Q: What does DFT-LDA give for ZrI4 (space group P-43m, #215) ((001) plane strained biaxially by -2%)?
A: The average volume per atom is 40.9 Å3/atom.

Q: What does HSE06@PBE give for W2MoO9 (space group Cmmm, #65)?
A: The calculated bandgap energy is 1.86 eV.

Task: estimate the DFT (PBE) result for ZrRuC (space group P-62m) (+2.4% biaxial strain in the (11-20) plane) (remark: doubtful).
Answer: strain energy per atom 19.68 meV atom⁻¹

Q: What does DFT (PBE) give for KNbO3 (space group Pm-3m) (+1% biaxial strain in the (001) plane)?
A: The ρ_calc is 4.508 g/cc, the average nearest-neighbor distance is 2.186 Å, the d_min(O–first shell) is 2.005 Å, the longest center-to-vertex distance in the O coordination polyhedron is 2.033 Å and the εzz (z normal to the (001) plane) is -0.378 %.
Experimentally, unstrained KNbO3 (cubic perovskite, Pm-3m) has a density of 4.634 g/cm³ (calculated from crystal structure).

Task: estimate the DFT (PBEsol) result for Au3Cd2 (space group C2/m, #12) (uniaxial [010] strain of -1%).
Answer: electronic density of states near the Fermi level (within about 0.2 eV) 0.270 states/eV per atom, strain energy per atom 0.023 meV atom⁻¹ and uniaxial tensile stress (negative in compression) 0.038 GPa

Q: What does PBE+U give for Hg2Mn3VO8 (space group P-1, #2)?
A: The average volume per atom is 13.0 Å3/atom.

Task: estimate the DFT (PBEsol) result for MnNi (space group Amm2) (+2% uniaxial strain along [010]).
Answer: unit-cell parameter a 4.001 Å, b 2.558 Å, unit-cell parameter c 4.237 Å, ρ_calc 8.704 g/cc, average nearest-neighbor distance 2.465 Å and d_min(Mn–first shell) 2.465 Å

Q: What does DFT (PBE) give for Hg2Nb2O7 (space group Fd-3m) (+1% biaxial strain in the (001) plane)?
A: The calculated bandgap energy is 0.58 eV.
Measurements on unstrained Hg2Nb2O7 (Fd-3m) find a band gap of 1.8 eV.

Task: estimate the DFT (PBEsol) result for CrTiHfN3 (space group P3m1, #156) (under biaxial strain of +2% in the (0001) plane, other dimensions fixed).
Answer: net magnetization 0.35 Bohr magnetons per atom

Q: What does GFN1-xTB (tight binding) give for zinc-blende SiGe (space group F-43m)?
A: The calculated lowest direct bandgap is 1.856 eV.

Q: What does AM05 give for R-Nb2O5?
A: The average volume per atom is 14.0 Å3/atom.
In experiments on it, the volume is 14.64 Å³/atom (diffraction).

Q: What does vdW-DF-cx give for high quartz (SiO2) (at p = 6 GPa) (remark: doubtful: it includes the strain energy of another functional's geometry)?
A: The ΔH relative to I4/mmm is -228.5 meV atom⁻¹.